Calculated properties

Sc2InGaO6 [P1], P1 order with 57% unlike pairs | DFT-r2SCAN | me*: 0.42 m_e
lithium fluoride | HSE06@PBE | calculated minimum direct energy gap: 12.16 eV; vs observed: band gap 14.2 eV (bulk)
Ge8S2Se5Te [Pm], +2% uniaxial strain along [100] | HSE06@PBE | calculated band gap: 1.2 eV
IrInAs [F-43m] | DFT-PBE | formation energy: -0.1 eV atom⁻¹
AgP2 [P21/c], +2% biaxial strain in the (001) plane, other dimensions held | DFT-PBEsol | calculated band gap: 0.5 eV
Sc2Se2Te [I-4m2] | DFT (LDA) | lowest optical-branch frequency at the BZ center (negative for an imaginary mode): 29.78 cm^-1
InN [F-43m] | GFN1-xTB (tight binding) | V/N: 17 Å^3/atom; vs observed: InN (P63mc): volume 15.39 Å³/atom (diffraction)
MnFe2CoNi8 [Pmm2], +0.8% biaxial strain in the (010) plane | DFT-PBE | density of states within about 0.4 eV of the Fermi energy: 0.852 states/eV per atom | degree of spin polarisation around EF: -39.65 % | largest on-site spin moment: 3.305 Bohr magnetons | energy difference ΔE with respect to the unstrained lattice: 1.179 meV per atom | avg. in-plane stress (+ = tension): 2.007 GPa
Cd4SSeTe2 [P3m1], -2% uniaxial strain along [0001] | MACE-MPA-0 (machine-learned potential) | energy difference ΔE with respect to the unstrained lattice: 2.011 meV per atom | axial stress under uniaxial loading (tensile positive): -0.976 GPa
La2TaAsO8 [Cm], -2% biaxial strain in the (001) plane | DFT-PBEsol | cell length a: 13.80 Å | cell length b: 3.829 Å | c-axis length: 5.695 Å | crystallographic density Dx: 7.307 g/cm3 | average nearest-neighbor distance: 1.963 Å | shortest O–neighbor distance in the first coordination shell: 1.782 Å
MgCoO2 [Pmn21] | DFT-PBE (remark: not the ground state) | crystallographic density Dx: 3.966 g/cm3 | average nearest-neighbor distance: 1.981 Å | cell length a: 3.282 Å | cell length b: 5.664 Å | c-axis length: 5.191 Å | average Co-site bond length (4 nearest neighbors): 1.989 Å
Ge2N2O [Cmc21], -1% biaxial strain in the (010) plane | DFT-PBE | me*: 0.32 m_e
W3MoO12 [I4mm], at 4 GPa | HSE06@PBE | calculated minimum direct energy gap: 2.014 eV
cubic PbTiO3 [Pm-3m] | GW (G0W0@PBE) | calculated minimum direct energy gap: 2.837 eV
Hf4Fe6CoGe6 [Im-3m] | DFT-PBE | largest on-site spin moment: 0.990 Bohr magnetons
V4InC3 [P63/mmc], +1.5% biaxial strain in the (0001) plane | DFT-PBE | strain perpendicular to the (0001) plane: -0.879 %
Ge2SeTe [R-3m] | GLLB-SC | calculated minimum direct energy gap: 0.409 eV
Si3C [P-4m2] | SevenNet-0 (machine-learned potential) (remark: doubtful: it relaxed to a cell whose proportions differ from the given one's by over 8%) | V/N: 14 Å^3/atom
Sc4InN5 [Immm], +1.6% biaxial strain in the (010) plane | PET-MAD-S 1.6 (machine-learned potential) | V/N: 12 Å^3/atom
platinum(IV) sulfide [P63mc], on the lattice of SnS2 | HSE06@PBE | calculated band gap: 1.7 eV; vs observed: unstrained PtS2 (P-3m1): band gap 0.95 eV (layer-type structure)
alpha-CdSO4 [Pmn21] | PBE0@PBE | calculated minimum direct energy gap: 5.902 eV
zinc tin nitride [R3m], -2% biaxial strain in the (0001) plane | r²SCAN+rVV10 | energy difference ΔE with respect to the unstrained lattice: 11.86 meV per atom | avg. in-plane stress (+ = tension): -7.152 GPa
Ag2MgHfSe4 [P-3m1] | DFT-PBE | calculated band gap: 0.0 eV
GeSi3O8 [P-4m2] | DFT-PBE | cell length a: 5.359 Å | c-axis length: 7.616 Å | crystallographic density Dx: 2.163 g/cm3 | average nearest-neighbor distance: 1.625 Å | shortest Ge–neighbor distance in the first coordination shell: 1.722 Å | distance from germanium to the furthest atom in its first coordination sphere: 1.722 Å